Simulation summary

SevenNet-l3i5 (machine-learned potential) gives Mg$_{2}$CdCaSe$_{4}$ (space group Cm, No. 8) (+3% biaxial strain in the (001) plane, other dimensions held) an elastic strain energy of 14.31 meV per atom and an average of the two in-plane principal stresses (tension taken as positive) of 2.421 GPa.
In the lab, PdSe2O5 (C2/c) shows a volume of 14.49 Å³/atom (193 K, diffraction). LDA gives PdSe2O5 (space group C2/c) a V/N of 12.9 Å³ per atom.
PBE predicts that AgCuNiSn (space group F$\bar{4}$3m, No. 216) (+1% biaxial strain in the (001) plane) has a mean density of states in a window of roughly ±0.2 eV centred on E$_{F}$ of 0.418 states/eV per atom, a mean magnitude of the group velocity on the Fermi surface of 8.008 10⁵ m/s and an elastic strain energy of 0.266 meV per atom.
r²SCAN+D3(BJ) gives In$_{3}$GaTe$_{2}$Se$_{2}$ (space group P3m1, No. 156) (+2.4% biaxial strain in the (0001) plane, other dimensions held) an average nearest-neighbour interatomic distance of 2.708 angstrom, a distance from tellurium to the closest atom in its first coordination shell of 2.816 angstrom and a longest Te bond length in the first coordination shell of 2.819 angstrom.